Computed values

| Formula | Symmetry | Case | Functional | Remark | Result | lab value |
|---|---|---|---|---|---|---|
| Zr6TiN7 | No. 166 | - | LDA | - | volume 11.3 Å³/atom | - |
| ZrTiTa2Si2 | No. 38 | under 6 GPa pressure | r²SCAN | - | average DOS within approximately ±0.2 eV of the Fermi level 0.724 states/eV per atom | - |
| Ge2HfTiO6 | Fm-3m | on the lattice of Sn2HfTiO6 | LDA | doubtful | direction-averaged hole mass mh (harmonic mean) 1.548 m_e | - |
| molybdenum ditelluride | - | freestanding sheet | GGA-PBEsol | without LO-TO splitting | highest phonon wavenumber at q = 0 (without LO–TO splitting) 294 cm^-1 | - |
| V2TaNbO8 | No. 12 | under uniaxial strain of -3% in the [100] direction | GGA-PBE | - | average DOS within approximately ±0.4 eV of the Fermi level 0.523 states/eV per atom; electron spin polarization in an energy window around EF 88.41 %; maximum atom-resolved spin moment 1.682 μB; strain energy 4.390 meV per atom; stress along the uniaxial loading direction (positive for tension) -3.838 GPa | - |
| Hf3Ta2S2Se8 | No. 8 | (010) plane strained biaxially by +1% | PBE+D3(BJ) | - | lattice parameter along the a axis 22.27 angstrom; cell length b 3.559 angstrom; unit-cell parameter c 8.806 angstrom; ρ 7.767 g/cc; ⟨dNN⟩ 2.582 angstrom; minimum first-shell coordination distance d_min of Hf 2.509 angstrom | - |
| Ho2YCo2Si3 | No. 63 | - | GGA-PBE | - | ΔEf -0.76 eV atom⁻¹ | - |
| TiW | No. 123 | - | GGA-PBE | doubtful | net magnetic moment μ 0.20 Bohr magnetons per atom | - |
| Co3Pt2Ni3 | P4mm | - | PET-OMat-S (machine-learned potential) | - | volume 12.1 Å³/atom | - |
| NaBiHf2O6 | P4mm | - | MACE-MPA-0 (machine-learned potential) | without LO-TO splitting | highest phonon wavenumber at q = 0 (without LO–TO splitting) 764 cm^-1 | - |
| MoTe4Br | - | freestanding sheet, uniaxially strained in-plane by -1%, normal to a shortest lattice vector | GGA-PBEsol | - | EA 4.13 eV | - |
| Ge2SbAlTe5 | P3m1 | +1% biaxial strain in the (0001) plane | rev-vdW-DF2 | - | strain component in the direction normal to (0001) -0.996 % | - |
| cubic perovskite cesium tin iodide | - | (111) plane strained biaxially by -1.6% | PET-MAD-S 1.6 (machine-learned potential) | - | strain energy 1.630 meV per atom; mean biaxial stress (tension positive) -0.344 GPa | - |
| Li2Mn3F8 | R-3m | - | rev-vdW-DF2 | - | maximum atom-resolved spin moment 4.548 μB | - |
| CdTeMoO6 | - | freestanding sheet, ΔL/L0 = +3% along the in-plane direction orthogonal to a shortest lattice vector, other dimensions clamped | LDA | - | ionization potential (IP) 8.16 eV | - |
| ordered SnS1.75Se0.25 | No. 156 | under uniaxial strain of +4.5% in the [0001] direction | PBEsol+D3(BJ) | - | direction-averaged hole mass mh (harmonic mean) 0.507 m_e | - |
| Ba2CaWO6 | I4/m | - | PBE+U | - | average electronic part of the relative permittivity 4.476; directionally averaged long-wavelength refractive index 2.116; Δn (ne − no) 0.016 | - |
| CsCl-type iron monoaluminide | - | (110) plane strained biaxially by -1% | MEAM (force field) | - | volume 12.3 Å³/atom | unstrained FeAl (Pm-3m): volume = 12.32 Å³/atom (diffraction) |
| ordered Hf0.5Ti0.5S2 | No. 164 | (0001) plane strained biaxially by +1% | PET-OMat-S+D3(BJ) (machine-learned potential) | - | strain energy 1.927 meV per atom; mean biaxial stress (tension positive) 1.536 GPa | - |
| SnRuAs2 | No. 160 | - | GGA-PBEsol | - | volume 23.6 Å³/atom | - |
| CdZn2S3 | No. 44 | (100) plane strained biaxially by +0.5% | GGA-PBEsol | - | strain energy 0.634 meV per atom; mean biaxial stress (tension positive) 0.685 GPa | - |
| Zr2AlC MAX phase | No. 194 | under 3 GPa pressure | GGA-PBE | - | volume 17.0 Å³/atom | - |
| lead selenide | - | freestanding sheet, lattice parameters set to SnSe values | GGA-PBEsol | - | ⟨dNN⟩ 2.805 angstrom; distance between the outermost atomic planes 2.821 angstrom; mean bond length between the Pb site and its 5 nearest neighbours 2.956 angstrom | - |
| NaLiFe2Sb2 | No. 99 | - | MACE-MPA-0 (machine-learned potential) | without LO-TO splitting | highest phonon wavenumber at q = 0 (without LO–TO splitting) 370 cm^-1 | - |